## Hf3GeO8 (I-42m)
Slack's formula on r2SCAN's elastic constants results
κL (Slack, 300 K): 1.51 W/mK

## Mn3Ga2O8 (C2/m)
Slack's formula on r2SCAN+U's elastic constants results
κL (Slack, 300 K): 6.7 W/mK

## tetragonal lithium metaborate
Slack's formula on r2SCAN's elastic constants results
κL (Slack, 300 K): 46.7 W/mK

## scheelite zirconium orthogermanate
Slack's formula on r2SCAN's elastic constants results
κL (Slack, 300 K): 10.7 W/mK

## thorium oxide sulfide (P4/nmm, #129)
Slack's formula on r2SCAN's elastic constants results
κL (Slack, 300 K): 11.4 W/mK

## Mg2SnSiN4 (I-42m, #121)
Slack's formula on r2SCAN's elastic constants results
κL (Slack, 300 K): 18.5 W/mK

## calcium gold oxide (CaAu2O4) (I41/a, #88)
Slack's formula on r2SCAN's elastic constants results
κL (Slack, 300 K): 3.76 W/mK

## bismuth iridium sulfide (BiIrS) (P213, #198)
Slack's formula on r2SCAN's elastic constants results
κL (Slack, 300 K): 11.1 W/mK

## LiVOF3 (P21)
Slack's formula on r2SCAN+U's elastic constants results
κL (Slack, 300 K): 4.8 W/mK

## CuBS2 (I-42d)
Slack's formula on r2SCAN's elastic constants results
κL (Slack, 300 K): 15.96 W/mK

## hausmannite (manganomanganic oxide)
Slack's formula on r2SCAN+U's elastic constants results
κL (Slack, 300 K): 3.09 W/mK
experiment: thermal conductivity = 7.23 W/(m K) (ceramic, 310.9 K, bulk density 4.21 g/cm3)

## hafnium(IV) silicate (I41/amd, #141)
Slack's formula on r2SCAN's elastic constants results
κL (Slack, 300 K): 14.5 W/mK
experiment: thermal conductivity = 13.3 W/(m K) (polycrystal, 97.6% dense, 303 K, laser flash and hot disk)

## cesium telluride (Cs2Te3) (Cmc21, #36)
Slack's formula on r2SCAN's elastic constants results
κL (Slack, 300 K): 0.596 W/mK

## chalcopyrite BeSnP2
Slack's formula on r2SCAN's elastic constants results
κL (Slack, 300 K): 17.5 W/mK

## calcium beryllium oxide (CaBeO2) (P3121, #152)
Slack's formula on r2SCAN's elastic constants results
κL (Slack, 300 K): 19.1 W/mK

## magnesium tetraboride (Pnma, #62)
Slack's formula on r2SCAN's elastic constants results
κL (Slack, 300 K): 28.8 W/mK

## Sb4S3 (Pnma, #62)
Slack's formula on r2SCAN+D3's elastic constants results
κL (Slack, 300 K): 0.3 W/mK

## Tm3B5O12 (Pmna, #53)
Slack's formula on r2SCAN's elastic constants results
κL (Slack, 300 K): 5.9 W/mK

## calcium gallogermanate (C2, #5)
Slack's formula on r2SCAN's elastic constants results
κL (Slack, 300 K): 2.01 W/mK

## calcium zinc oxide (Ca5ZnO6) (C2/m, #12)
Slack's formula on r2SCAN's elastic constants results
κL (Slack, 300 K): 12.6 W/mK

## Ca2Ni3O8 (C2/m)
Slack's formula on r2SCAN's elastic constants results
κL (Slack, 300 K): 5.6 W/mK

## ScAlCO (P63mc)
Slack's formula on r2SCAN's elastic constants results
κL (Slack, 300 K): 54.58 W/mK

## copper magnesium gallium selenide (CuMg2GaSe4) (I-42m, #121)
Slack's formula on r2SCAN's elastic constants results
κL (Slack, 300 K): 2.0 W/mK